Calculations on Co2 Mo1 Si3 (Pmc21, no. 26) with PBE yield a volume of 12.9 Å³/atom.
Calculations on ordered Ge0.5Si1.5C3 (Cm, no. 8) (-2% isotropic strain within the (001) plane) with PBE yield a volume of 9.6 Å³/atom.
Calculations on Ga1 In1 O4 Zn1 (R3m, no. 160) (uniaxial strain ε = -1.5% along [0001]) with PBEsol yield a volume of 11.7 Å³/atom.
Calculations on ordered ZnS0.5Se0.5 (P3m1, no. 156) (pressurized to 3 GPa) with MACE-MPA-0+D3(BJ) (machine-learned potential) yield a volume of 20.3 Å³/atom.
With PET-OMAD-S (machine-learned potential), we obtain for Ge1 Tl3 (P63/mmc, no. 194) a volume of 26.1 Å³/atom.
With PBE, we obtain for Cd6 S1 Se5 (P3m1, no. 156) a volume of 28.9 Å³/atom.
With PBE, we obtain for As1 F1 Hg2 (R3m, no. 160) a volume of 26.8 Å³/atom.
With r2SCAN, we obtain for NdRh3C (Pm-3m) (+0.75% biaxial strain in the (001) plane) a volume of 15.0 Å³/atom.
Calculations on Al2 Ga3 In1 P6 (P-4m2, no. 115) with PET-OMAD-S (machine-learned potential) yield a volume of 21.1 Å³/atom.
Calculations on chalcopyrite-type LiPN2 (-1% isotropic strain within the (001) plane) with optB88-vdW yield a volume of 9.3 Å³/atom. In the lab, unstrained LiPN2 (I-42d) shows a volume of 9.31 Å³/atom (diffraction).
Calculations on face-centered cubic Ru with LDA yield a volume of 13.1 Å³/atom. When Ru (P63/mmc) is measured, the volume is 13.57 Å³/atom (diffraction).
Calculations on Ag2 Au1 Cu3 Sn2 (Pm, no. 6) with PBE yield a volume of 17.0 Å³/atom.
With PET-OMAD-S (machine-learned potential), we obtain for Fe2 Hf1 Mo1 Sb2 (R3m, no. 160) (+0.5% isotropic strain within the (0001) plane) a volume of 17.3 Å³/atom.
With SevenNet-0 (machine-learned potential), we obtain for post-perovskite Ga2O3 a volume of 9.6 Å³/atom. As measured, Ga2O3 (C2/m) has a volume of 10.44 Å³/atom (273 K, diffraction).
With MACE-MPA-0 (machine-learned potential), we obtain for Ga3AlO6 (R32) (R32 order with 50% unlike pairs) a volume of 9.6 Å³/atom.
With PET-OMat-S (machine-learned potential), we obtain for Ge1 Sb2 Te4 (I-4m2, no. 119) (pressurized to 0.5 GPa) a volume of 32.1 Å³/atom.
Calculations on As1 Bi2 In2 Sc1 (P-6m2, no. 187) with PBE+D3(BJ) yield a volume of 34.6 Å³/atom.
With PBE+D3(BJ), we obtain for B5 Ga1 N4 P2 (Amm2, no. 38) (pressurized to 0.5 GPa) a volume of 11.8 Å³/atom.
With PBE, we obtain for Fe1 O12 Ta1 V4 (Cmmm, no. 65) (remark: not the ground state) a volume of 10.4 Å³/atom.
With PBE, we obtain for 2H-CuInO2 (P63/mmc, no. 194) a volume of 14.2 Å³/atom. Experiment gives CuInO2 (R-3m) a volume of 13.60 Å³/atom (diffraction).
Calculations on In3 P2 Sb1 (I-4m2, no. 119) with SevenNet-l3i5 (machine-learned potential) yield a volume of 29.7 Å³/atom.
With PBE+D3(BJ), we obtain for ordered Zr0.5Ti0.5Se2 (P2/m, no. 10) (+0.75% isotropic strain within the (100) plane) a volume of 22.6 Å³/atom. Experimentally, unstrained Zr0.5Ti0.5Se2 (P2/m) has a volume of 23.13 Å³/atom (diffraction).
Calculations on Ba3 O9 Sn1 Ta2 (P-3m1, no. 164) with MACE-MPA-0 (machine-learned potential) yield a volume of 16.1 Å³/atom.
With PBE, we obtain for Hg1 Mg2 Se1 Te2 (I-4m2, no. 119) (+3.6% isotropic strain within the (001) plane) a volume of 33.0 Å³/atom.